Bi3TaO7 in P-1, #2 was studied in DFT (PBE), where its V/N equals 15.3 Å^3/atom.
Ge2SSe in Pmc21, #26 was studied in optB88-vdW, where its V/N equals 24.2 Å^3/atom.
Cs2Al2SO3 in R-3m, #166 (ε_biax = +0.75% in the (0001) plane) was studied in MACE-MPA-0 (machine-learned potential), where its V/N equals 21.1 Å^3/atom.
CsH2SbO4 in P21 (-2.25% biaxial strain in the (001) plane) was studied in revPBE, where its V/N equals 19.3 Å^3/atom.
Within r2SCAN+D3(BJ), PtSeTe in P-3m1, #164 (P-3m1-ordered, unlike-pair fraction 50%) is found to have a V/N of 22.4 Å^3/atom.
TiWCu2 in P4/mmm, #123 was studied in DFT (PBEsol), where its V/N equals 13.6 Å^3/atom.
In the lab, NaCuSe (P4/nmm) shows a volume of 19.11 Å³/atom (diffraction). NaCuSe in P4/nmm was studied in PBEsol+D3(BJ), where its V/N equals 17.3 Å^3/atom.
In experiments on CuNbO3 (C2/m) at ambient pressure, the volume is 13.54 Å³/atom (diffraction). CuNbO3 in R-3c, #167 (6 GPa) was studied in DFT-LDA, where its V/N equals 10.4 Å^3/atom.
In the lab, NaSnN (P63mc) shows a volume of 17.44 Å³/atom (220 K, diffraction). Within PET-MAD-S 1.6 (machine-learned potential), NaSnN in P63mc is found to have a V/N of 17.6 Å^3/atom.
Within r2SCAN meta-GGA, In2AlSb2As in P3m1, #156 (ε_biax = +1.2% in the (0001) plane) is found to have a V/N of 31.5 Å^3/atom.
Experiment gives unstrained WSe2 (P63/mmc) a volume of 20.15 Å³/atom (diffraction). Within PET-MAD-S 1.6+D3(BJ) (machine-learned potential), 2H-tungsten diselenide in P63/mmc, #194 (ε_biax = -1.5% in the (0001) plane) is found to have a V/N of 20.3 Å^3/atom.
Within PET-MAD-S 1.6+D3(BJ) (machine-learned potential), InGa2N3 in P3m1, #156 is found to have a V/N of 12.6 Å^3/atom.
SnGe9 in Imm2 (+0.75% uniaxial strain along [100]) was studied in GFN1-xTB (tight binding), where its V/N equals 25.1 Å^3/atom.
Ta3Mo5Si8 in Pmm2, #25 was studied in DFT (PBE), where its V/N equals 15.3 Å^3/atom.
Within r2SCAN meta-GGA, LaPdSn in F-43m, #216 is found to have a V/N of 26.9 Å^3/atom.
SnGe6Si in R3m, #160 (ε_biax = -1% in the (11-20) plane) was studied in GFN1-xTB (tight binding), where its V/N equals 24.8 Å^3/atom.